DFT results

When a (001)-oriented surface of AgY$_{2}$Se (Cmcm) (top layer AgY2Se, then AgY2Se) is calculated with r2SCAN meta-GGA, the workfunction is 3.05 eV.
We ran r2SCAN+rVV10 on a (10$\bar{1}$)-oriented surface of Bi$_{3}$PS$_{3}$ (P2$_{1}$/m) (top layer S, then S and Bi, from the bulk band edges) and found that its CBM depth below vacuum is 4.91 eV.
We ran DD-RSH-CAM on a gadolinium dopant on a palladium site (GdPd) in PdGeSeS$_{2}$ (C2/m) (remark: 4f levels left out) and found that its (+/0) charge transition level above the VBM is 1.75 eV, its (+/0) charge transition level below the CBM is 0.73 eV, its (0/-) charge transition level above the VBM is 2.45 eV and its (0/-) charge transition level below the CBM is 0.03 eV.
When AlPSe$_{3}$S (P1) is calculated with r2SCAN+rVV10, the E_above_hull is 10 meV/atom, the cohesive energy E$_{c}$ is 3.60 eV/atom and the volumetric mass density is 3.63 g cm⁻³.
We ran r2SCAN+rVV10 on GdAtBr$_{2}$ (C2/m) and found that its d$_{NN}$(Gd–Br) is 2.82 Å and its d$_{NN}$(Gd–At) is 3.14 Å.
We ran r2SCAN meta-GGA on the (001) surface of Y2PtSn (P21/m) (ending in Y over Sn) and found that its γ$_{surf}$ is 1.08 J m⁻².
Experiment gives MnS2 (Pa-3) a volume of 18.76 Å³/atom (diffraction). We ran r2SCAN+rVV10 on MnS2 (R-3m) and found that its volume per atom is 18.5 A^3/atom.
We ran r2SCAN+rVV10 with HSE06 band edges on Cr on In's site in zinc-blende InP (F-43m) and found that its number of unpaired electrons (q = +1) is 2, its number of unpaired electrons (q = 0) is 3 and its number of unpaired electrons (q = -1) is 4.